Computed values

[r2SCAN+U fit to orders, Monte Carlo] lithium iron oxide (LiFeO2) (space group Pna21), transition: Néel: Néel temperature by the fit to orders = 642 K; vs experimental value: LiFeO2 (β (Q_II), tetragonal): Néel temperature 42 K
[r2SCAN+U fit to orders, Monte Carlo] rubidium cobalt oxide (RbCoO2) (space group I-42d), transition: Néel: Néel temperature by the fit to orders = 664 K
[r2SCAN+U fit to orders, Monte Carlo] HeCoF3 (space group P4/mbm): Néel temperature by the fit to orders = 567 K
[r2SCAN+rVV10 fit to orders, Monte Carlo] potassium cobalt oxide (KCoO2) (space group I-42d), transition: Néel: Néel temperature by the fit to orders = 831 K
[r2SCAN+U fit to orders, Monte Carlo] perovskite KNiF3 (space group Pm-3m), transition: Néel: Néel temperature by the fit to orders = 193 K; vs experimental value: Néel temperature 246 K (perovskite, single crystal)
[r2SCAN+rVV10 fit to orders, Monte Carlo] CdCl2-type CoCl2 (space group R-3m): Néel temperature by the fit to orders = 36 K; vs experimental value: Néel temperature 25 K (hexagonal layer, weighted mean of several measurement methods)
[r2SCAN fit to orders, Monte Carlo] RbFeO2 (space group I-42d), transition: Néel: Néel temperature by the fit to orders = 1146 K
[r2SCAN+U fit to orders, Monte Carlo] manganese oxide (MnO) (space group Pbca), transition: Néel: Néel temperature by the fit to orders = 181 K; vs experimental value: MnO (Fm-3m): Néel temperature 118 K (by neutron diffraction, on a single crystal)
[r2SCAN fit to orders, Monte Carlo] cesium mercury palladium fluoride (Cs2HgPdF6) (space group Fm-3m), transition: Néel: Néel temperature by the fit to orders = 53 K
[r2SCAN+U fit to orders, Monte Carlo] CoF3 (space group C2/c): Néel temperature by the fit to orders = 372 K; vs experimental value: CoF3 (R-3c): Néel temperature 460 K
[r2SCAN+U fit to orders, Monte Carlo] F6 Fe2 Ne1 (space group Fm-3m): Néel temperature by the fit to orders = 457 K
[r2SCAN+U fit to orders, Monte Carlo] thallium cobalt chloride (TlCoCl3) (space group Pnma), transition: Néel: Néel temperature by the fit to orders = 190 K; vs experimental value: TlCoCl3 (Pbca): Néel temperature 29.5 K (from magnetisation measurements)